DFT results

HSE predicts that Au₄Ge (gold germanide) (I4/m, No. 87) (on the lattice of Au4Sn) has a computed band gap of 0.00 eV.
HSE gives K₂VI₅Br (I4mm, No. 107) a computed band gap of 0.97 eV.
HSE predicts that Mg₃S₂Te (P3̄m1, No. 164) has a computed band gap of 0.88 eV.
TM predicts that ScIn₂S₄ (scandium indium sulfide) (Imma, No. 74) (+4.5% shear strain between [100] and [001]) has a computed band gap of 0.00 eV.
HSEsol+SOC predicts that trititanium tetranitride (Pnma, No. 62) (on the lattice of Zr3N4) (remark: doubtful: a control may not isolate what it is meant to, or may not be quite as described) has a computed band gap of 1.77 eV. Experimentally, unstrained Ti3N4 (phase not stated) has an optical gap of 0.93 eV.
LDA gives the Nb-Ni-Al compound Nb₂NiAl₃ (P6₃/mmc, No. 194) a computed band gap of 0.00 eV.
HSE gives Nb₅CN₄ (R3̄m, No. 166) (at 5 GPa) a computed band gap of 0.00 eV.
r2SCAN+rVV10 predicts that the Ru-Ni-Al compound RuNi₂Al₃ (P3̄m1, No. 164) has a computed band gap of 0.00 eV.
HSE06@PBE gives AlB₂N₃ (Cm, No. 8) a computed band gap of 3.64 eV.
HISS predicts that the Ta-Nb-Ni compound TaNbNi₄ (P3̄m1, No. 164) has a computed band gap of 0.00 eV.
HSE predicts that In₅AlAs₄Sb₂ (Pmm2, No. 25) (+5.4% shear strain between [010] and [100]) has a computed band gap of 0.18 eV.
sX-LDA gives Ag₄SnSiS₂Te₄ (Cm, No. 8) (+2.4% uniaxial strain along [010]) a computed band gap of 0.62 eV.
evGW@r2SCAN gives TlVBr6 (F-43m) a computed band gap of 2.81 eV.
r2SCANh gives Li5AgO4 (C2/m) a computed band gap of 2.60 eV.
GGA-PBEsol predicts that the In-Ga-Bi compound InGaBi₂ (P4̄m2, No. 115) has a computed band gap of 0.00 eV.
GGA-PBEsol gives SrLaGa8 (C2/m) a computed band gap of 0.00 eV.
AM05 gives Hf₂Zr₂CN₃ (P3m1, No. 156) (at 4.5 GPa) a computed band gap of 0.00 eV.
HSE predicts that Ag4ScGaB2S8 (C2) has a computed band gap of 2.77 eV.
evGW@r2SCAN gives Ti₃PtS₈ (titanium platinum sulfide) (R3̄m, No. 166) (+3% biaxial strain in the (0001) plane) a computed band gap of 1.48 eV.
r2SCAN-L predicts that rock-salt LaSb (Fm-3m) has a computed band gap of 0.00 eV. In the lab, LaSb (Fm-3m) shows a band gap of 0 eV (NaCl type, a metal, no gap).
HSE gives chalcopyrite ZnSnAs2 (I-42d) (+2.4% uniaxial strain along [110]) a computed band gap of 0.57 eV. When unstrained ZnSnAs2 (I-42d) is measured, the band gap is 0.59 eV (single crystal).
GGA-PBEsol predicts that HfCr₂C₂ (hafnium chromium carbide) (R3̄m, No. 166) (on the lattice of HfW2C2) has a computed band gap of 0.00 eV.
GGA-PBEsol gives CaZrSeO₆ (P312, No. 149) (+1.6% biaxial strain in the (11-20) plane, other dimensions held) a computed band gap of 1.88 eV.
HSE predicts that In₂GaBNP₃ (P1, No. 1) (+2% biaxial strain in the (010) plane, other dimensions held) has a computed band gap of 0.73 eV.